BaSrMnSbO6 (F-43m, no. 216)
functional: LAK
density of states within about 0.2 eV of the Fermi level: 0.151 states/eV per atom
spin polarisation near the Fermi level: 100 %
largest spin moment on one atom: 3.754 μB

Li2BaSiO4 (I-42m, no. 121), (100) in-plane biaxial strain of -1%
functional: PET-OMat-S (machine-learned potential)
energy relative to the unstrained cell: 0.854 meV/atom
mean in-plane stress, positive in tension: -1.158 GPa

orthorhombic AgCNS, +1% axial strain in the [001] direction
functional: DFT-r2SCAN
volume: 20.1 Å³/atom
measured: unstrained AgCNS (Pnnm): volume = 20.16 Å³/atom (diffraction)

Cd2Zn4S5Te (P3, no. 143), in the Mg2Zn4S5Te lattice
functional: evGW0@r2SCAN
calculated band gap: 3.13 eV

Fe10CoPd (C2/m, no. 12), -1% axial strain in the [010] direction
functional: r2SCAN+rVV10
net magnetic moment: 2.49 μB/atom

Zr2Ta2NbNi (C2/m, no. 12)
functional: DFT-PBEsol
volume: 18.2 Å³/atom

Cs3TaSe4 (I-42m, no. 121), at p = 1.5 GPa
functional: DD-RSH-CAM
calculated smallest direct gap: 4.258 eV

NaCuMnSe2 (Cm), +0.8% biaxial strain in the (001) plane
functional: DFT-r2SCAN
remark: doubtful
hole mass (harmonic mean over directions): 0.451 m_e

Hf4MoGa (P4/mcc, no. 124)
functional: DFT-r2SCAN
bulk modulus: 129 GPa

rhombohedral LaAlO3, +1.5% shear, axes [0001] and [11-20]
functional: DFT-r2SCAN
hole mass (harmonic mean over directions): 1.530 m_e
median energy of the optical transitions: 9.635 eV
energy relative to the unstrained cell: 0.897 meV/atom
shear stress: 1.795 GPa

TiNb3B4 (Pmm2)
functional: vdW-DF3-opt1
volume: 11.1 Å³/atom

NbW (P4/mmm, no. 123)
functional: RPA@r2SCAN
energy relative to the Fd-3m order: 18.82 meV/atom